GGA-PBEsol predicts that InAl2P3 [P3m1] has an atomic volume of 22 Å^3/atom.
PET-OMAD-S+D3(BJ) (machine-learned potential) predicts that dibismuth tritelluride [R-3m] (-0.75% (0001) biaxial strain) has an E_strained − E_unstrained of 0.486 meV/atom and a half-trace of the in-plane stress tensor (compression negative) of -0.355 GPa.
Measurements on unstrained FeCoPtNi (alloy, Fm-3m) find a saturation moment per atom of 1.452 μB (50 K, isothermal magnetization). GGA-PBEsol gives FeCoPtNi [Pmmm] (biaxially strained by +2% in the (001) plane, cell otherwise fixed) a magnetization M of 1.4 μB per atom.
HSE gives γ-HMnO2 (pressure: 8 GPa) a magnetization M of 0.0 μB per atom.
PET-MAD-S 1.6 (machine-learned potential) gives InBPSb [P3m1] (remark: without LO-TO splitting) a maximum zone-center phonon frequency (no LO-TO splitting) of 662 cm-1.
As measured, unstrained SiO2 (P42/mnm) has a highest zone-centre phonon of 966.2 cm⁻¹ (Raman). r²SCAN gives silicon(IV) oxide [Imma] (biaxially strained by +1.6% in the (100) plane, cell otherwise fixed) (remark: without LO-TO splitting) a maximum zone-center phonon frequency (no LO-TO splitting) of 1206 cm-1.
GGA-PBE gives ordered GaP0.75Sb0.25 [Amm2] an atomic volume of 23 Å^3/atom.
rigid-ion Morse (force field) gives ordered Ge0.25Si0.75O2 [Immm] (pressure: 4 GPa) a lowest q = 0 optical phonon frequency ν_opt (minus sign if imaginary) of 218.3 cm-1.
GGA-PBEsol gives BaPd2P2 [P4/mmm] a polarization-averaged intraband plasma energy of 4.238 eV, an intraband plasma frequency ωp (E ∥ ab) of 4.734 eV, an ωp ∥ c of 3.011 eV, an orientation-averaged ρλ product of 21.94 10⁻¹⁶ Ω m², a basal-plane ρλ of 17.82 10⁻¹⁶ Ω m² and a ρλ along the c-axis of 40.80 10⁻¹⁶ Ω m².
SevenNet-l3i5 (machine-learned potential) gives CoNiTe2 [P-3m1] (uniaxial strain ε = -1% along [0001]) a lowest q = 0 optical phonon frequency ν_opt (minus sign if imaginary) of -28.54 cm-1.
WC predicts that C15 CaAl2 [Fd-3m] (+2% (001) biaxial strain) has an electronic DOS in a window of about ±0.2 eV centered on the Fermi energy of 0.462 states/eV per atom.
When MoC (P-6m2) is measured, the density is 8.7 g/cm³ (γ, hexagonal) and a = 2.898, c = 2.809 Å (γ, x-ray diffraction). GGA-PBE gives γ-molybdenum monocarbide a ρ_calc of 8.638 g/cc, an average nearest-neighbor distance ⟨dNN⟩ of 2.196 Å, a cell length a of 2.913 Å, a c-axis lattice parameter of 2.824 Å and an average C-site bond length (6 nearest neighbors) of 2.196 Å.